DFT-r2SCAN gives cubic ZnNiMn2 (#225) a ρ_calc of 7.39 g/cc, a formation energy with respect to competing phases of 16 meV/atom, an E_coh of 3.33 eV per atom and a DOS at the Fermi level of 0.43 per eV per atom.
r2SCAN+rVV10 gives monoclinic CuLa4P4O (#8) a volume per atom of 23.1 Å³ per atom.
DFT-r2SCAN predicts that IrO3 (Fd-3m) has a B0 of 128 GPa.
DFT-r2SCAN gives triclinic Hf2Cu2O5 (#1) a volume per atom of 12.5 Å³ per atom.
PBEsol+DMFT at 600 K with a fixed double counting gives Ti2W8Fe5 (P42/mnm) (double counting: fixed, bands: pbesol, kelvin: 600) a DMFT magnetic-ion character of the band-edge states (lesser of the two edge values, 0 if there is no gap or a broad band defines it) of 0.00 %.
r2SCAN+U predicts that tetragonal W2Ac2O7 (#88) has a shear modulus μ of 72 GPa and an elastic modulus of 190 GPa.
DFT-r2SCAN predicts that awaruite (Ni3Fe) has a volume per atom of 10.8 Å³ per atom. Measurements on Ni3Fe (Pm-3m) find a volume of 11.14 Å³/atom (diffraction).
r2SCAN+rVV10 gives orthorhombic WBa2S5 (#62) a net magnetization of 0.00 μB/atom.
HSEsol gives CuMgMnGaO4 (I-4) (remark: the magnetic order is undecided) a maximum atomic magnetic moment μ_max of 4.02 Bohr magnetons, a saturation magnetic polarisation Js of 0.61 T and an energy change from FM to the most stable non-FM ordering of -1 meV per magnetic atom.
r2SCAN+U+rVV10 gives cubic Fe4SiCl12F4 (#216) a shear modulus μ of 23 GPa and an elastic modulus of 57 GPa.
DFT-r2SCAN gives monoclinic ScGe3N5 (#11) (no spin) a heat of formation of -0.55 eV per atom.
r2SCAN+rVV10 gives blue vitriol (CuSO4·5H2O) a heat of formation of -1.14 eV per atom. Measurements on it find a formation enthalpy of -2280 kJ/mol for CuSO4(H2O)5 (triclinic).
DFT-HSE06 predicts that monoclinic ScNiCaO4 (#13) has a calculated minimum vertical gap between the valence and conduction bands of 3.18 eV and a ρ_calc of 3.91 g/cc.
DFT-r2SCAN predicts that monoclinic Si2B11P (#8) has a calculated band-gap energy of 2.06 eV.
DFT-r2SCAN predicts that trigonal CuSe (#164) has a net magnetization of 0.00 μB/atom.
r2SCAN+rVV10 gives monoclinic PdLa2S5 (#7) a ρ_calc of 5.19 g/cc, a formation energy with respect to competing phases of 30 meV/atom and an E_coh of 5.26 eV per atom.
DFT-r2SCAN predicts that trigonal TaCo2O6 (#162) has a heat of formation of -1.89 eV per atom.
DFT-r2SCAN predicts that gamma-AgI has a shear modulus μ of 5 GPa and an elastic modulus of 14 GPa. Experimentally, AgI (β, P63mc) has a shear modulus of 4.4 GPa and a Young's modulus of 12 GPa.
r2SCAN+rVV10 predicts that BiCuNi2O4 (Cmce) (no spin) has a volume per atom of 11.8 Å³ per atom.
r2SCAN+rVV10 predicts that YBiCo2Se5 (P21/m) has a ρ_calc of 5.88 g/cc, a formation energy with respect to competing phases of 81 meV/atom, an E_coh of 4.16 eV per atom and a DOS at the Fermi level of 0.09 per eV per atom.
DFT-r2SCAN predicts that monoclinic Sc4N (#10) has a volume per atom of 19.4 Å³ per atom.
r2SCAN+rVV10 gives rhombohedral ordered MgSe0.75S0.25 (#160) a B0 of 53 GPa.
DFT-r2SCAN predicts that rhombohedral Mn2Mg3N4 (#166) (remark: the magnetic order is undecided) has a net magnetization of 0.65 μB/atom.
DFT-r2SCAN gives monoclinic V5S8 (#12) a volume per atom of 17.4 Å³ per atom.
DFT-PBEsol predicts that hexagonal GaMnCrNbC2 (#187) has a net magnetization of 0.00 μB/atom.
DFT-r2SCAN predicts that orthorhombic Mo3AlN5 (#36) has a calculated minimum vertical gap between the valence and conduction bands of 0.19 eV.
derived from the RPA on the spins' coupling (on r2SCAN+U's orbitals) gives hexagonal VTe (#194) an EFM − E_AFM for the lowest antiparallel configuration (RPA) of 140 meV per magnetic atom.
r2SCAN+rVV10 predicts that rhombohedral Cr3CaRb3CsBr6Cl6 (#148) has a net magnetization of 0.60 μB/atom.
DFT-r2SCAN predicts that orthorhombic SnTiO4 (#65) has a volume per atom of 11.2 Å³ per atom.
DFT-r2SCAN predicts that Ca2Gd2O5 (P63/mmc) has a volume per atom of 16.7 Å³ per atom.
DFT-r2SCAN gives BaCu3NbO5 (I4mm) a volume per atom of 16.3 Å³ per atom.
DFT-r2SCAN predicts that orthorhombic RuScAg2O5 (#62) has a ρ_calc of 6.38 g/cc, a formation energy with respect to competing phases of 200 meV/atom and an E_coh of 4.72 eV per atom.